1. 3R-AgScO$_{2}$: hybrid DFT (HSE06) ε(0) 11.4
2. Cu$_{8}$In$_{4}$Al$_{4}$Te$_{15}$S (space group P1): HSEsol volume 27.5 A^3/atom
3. orthorhombic ZnSnN2 (space group Pna21), (010) surface: the study of adsorption in HSE06+D4 (starting from r2SCAN+rVV10's structures) sulfur adsorption energy E$_{ads}$ at the HSE06-D4 level -0.59 eV
4. GaAlSb2 (space group P-4m2), interstitial I: the study of a defect (r2SCAN+rVV10, against HSE06's band edges) formation energy of the defect with the Fermi level at mid-gap, under growth conditions that favour it 3.54 eV
5. LaAlTeO$_{6}$ (space group P$\bar{3}$1c), neutral O vacancy defect, O-rich growth conditions: DFT (r2SCAN) ΔE$_{f}$ 3.39 eV
6. ilmenite-type MnSnO3 (space group R-3): hybrid DFT (HSE06) formation enthalpy -1.78 eV atom⁻¹
7. Sc$_{2}$GaTe (space group Cmcm): r2SCAN+rVV10 volume 22.3 A^3/atom
8. PdAl (space group R$\bar{3}$): DFT (r2SCAN) formation enthalpy -0.92 eV atom⁻¹; vs measured: PdAl (phase not stated): formation enthalpy = -180 kJ/mol
9. CsWF$_{7}$ (space group Pa$\bar{3}$): r2SCAN+U G 7 GPa, E 18 GPa
10. Tl3UF7 (space group #8): hybrid DFT (HSE06) calculated E$_{g}$^dir 3.32 eV, calculated band gap including spin-orbit coupling 3.07 eV
11. IrAsSe (space group P2$_{1}$3), (111) face: DFT (r2SCAN) (remark: may be polar) surface energy σ 1.69 J m⁻²
12. Li2Ni3AlO6 (space group C2), (10-1) surface: DFT (r2SCAN) adsorption energy for H$_{2}$O bound to a cationic metal or metalloid centre -0.66 eV, adsorption energy for CO bound to a cationic metal or metalloid centre -0.72 eV, E$_{ads}$(CO) − E$_{ads}$(H$_{2}$O) on a metal or metalloid ion -0.06 eV
13. Cs$_{6}$OCl$_{4}$ (space group R$\bar{3}$c): DFT (r2SCAN) volume 39.1 A^3/atom; vs measured: volume = 38.18 Å³/atom (diffraction)
14. V$_{18}$Cr$_{18}$Ge$_{18}$C$_{17}$ (space group P$\bar{3}$m1), spin-restricted: DFT (r2SCAN) ρ$_{calc}$ 6.88 g/cm^3, cohesive energy of the solid 5.09 eV atom⁻¹, N(E$_{F}$) 0.759 per eV per atom
15. BaSiO3 (space group R-3m), interstitial C: the study of a defect (r2SCAN, against HSE06's band edges) formation energy of the defect with the Fermi level at mid-gap, under growth conditions that favour it 4.39 eV
16. Ba$_{3}$ZnON$_{2}$ (space group P4/mmm): hybrid DFT (HSE06) calculated electronic band gap 1.29 eV
17. zircon-type ScPO$_{4}$ (space group I4$_{1}$/amd), interstitial Ni: r2SCAN, against HSE06's band edges donor ionisation energy (E$_{C}$ − E$_{D}$) 1.92 eV, acceptor ionisation energy (E$_{A}$ − E$_{V}$) 5.63 eV, depth of the deepest CTL from the closest band edge 3.29 eV
18. (NS$_{2}$)$_{8}$(AsF$_{6}$)$_{7}$(PF$_{6}$) (space group C2/m): hybrid DFT (HSE06) calculated band gap including spin-orbit coupling 3.32 eV
19. Ca$_{2}$Ir$_{2}$Ga (space group Immm), (001) face: DFT (r2SCAN) vacuum work function 2.07 eV
20. Ca3Ga3TaSi2O14 (space group P321): hybrid DFT (HSE06) calculated E$_{g}$^dir 6.01 eV
21. Ba$_{2}$W$_{3}$O$_{10}$ (space group C2/m): r2SCAN+rVV10 ρ$_{calc}$ 8.17 g/cm^3, formation energy with respect to competing phases 32 meV atom⁻¹, cohesive energy of the solid 6.59 eV atom⁻¹, N(E$_{F}$) 0.05 per eV per atom
22. CaSn$_{2}$O$_{5}$ (space group Cmcm): DFT (r2SCAN) formation enthalpy -2.17 eV atom⁻¹
23. La3Si2O (space group C2/c), (111) surface: r2SCAN+rVV10 surface energy σ 0.92 J m⁻²
24. ZnHfN$_{2}$ (space group P3m1): DFT (r2SCAN) (remark: no self-trapped carrier was found) self-trapping energy for holes 0.00 eV